InGa3Al2N6 (R3)
functional: PET-OMat-S (machine-learned potential)
volume per atom: 12.0 Å3/atom

Ru6Ge2Si (P-62m)
functional: optPBE-vdW
volume per atom: 14.0 Å3/atom

Zr6RuTe2 (P-62m)
functional: r²SCAN
volume per atom: 21.7 Å3/atom

Mn5Fe2Ni3 (P4/mmm)
functional: GGA-PBEsol
volume per atom: 11.3 Å3/atom

Cu2GeSe3 (Cmc2_1)
functional: HSE06
volume per atom: 21.9 Å3/atom
experiment: Cu2GeSe3 (Cc): volume 21.48 Å³/atom (293 K, diffraction)

Zr4CoRu3Si4 (P-1)
functional: r²SCAN
volume per atom: 15.8 Å3/atom

Sc2Cu2Bi (P4/mbm)
functional: r²SCAN
volume per atom: 18.9 Å3/atom

Ba2HfZrF12 (C222)
functional: PET-MAD-S 1.6 (machine-learned potential)
volume per atom: 14.9 Å3/atom

Fe9Se7S (F-43m)
functional: GGA-PBEsol
remark: doubtful
volume per atom: 15.7 Å3/atom

Zr3Fe2Cu (P4/mmm)
functional: PET-OMat-S (machine-learned potential)
volume per atom: 16.4 Å3/atom

In4SiGeS2Te4 (Amm2)
functional: GGA-PBEsol
volume per atom: 25.7 Å3/atom

Y2ScAg3S6 (P31m)
functional: SevenNet-0+D3(BJ) (machine-learned potential)
volume per atom: 21.9 Å3/atom

W3OsS4 (P-1)
functional: GGA-PBEsol
volume per atom: 15.6 Å3/atom

PtTa2S4Se2 (C2/m)
functional: rVV10
volume per atom: 21.0 Å3/atom

Hg2As3Br (C2/c)
functional: r²SCAN
volume per atom: 26.1 Å3/atom

Ta4NiPt (I422)
functional: vdW-DF-cx
volume per atom: 16.4 Å3/atom

LaAlSe2 (Pmc2_1)
functional: GGA-PBEsol
volume per atom: 23.9 Å3/atom

TaNbZn2 (P4mm)
functional: optB88-vdW
volume per atom: 16.9 Å3/atom

ZnSe (C222)
functional: Stillinger-Weber (force field)
volume per atom: 21.6 Å3/atom
experiment: ZnSe (F-43m): volume 22.55 Å³/atom (diffraction)

K4Au2PSb (Amm2)
functional: HSE06
volume per atom: 31.9 Å3/atom

Sc2AsPS8 (P1)
functional: vdW-DF2
volume per atom: 24.5 Å3/atom

RbVBr3 (P6_3/mmc)
functional: r²SCAN
volume per atom: 31.0 Å3/atom
experiment: volume 29.85 Å³/atom (diffraction)

MoInO4 (P2_1/c)
functional: PET-OMat-S (machine-learned potential)
volume per atom: 12.4 Å3/atom

GaO (Immm)
functional: r2SCAN+D3(BJ)
volume per atom: 13.2 Å3/atom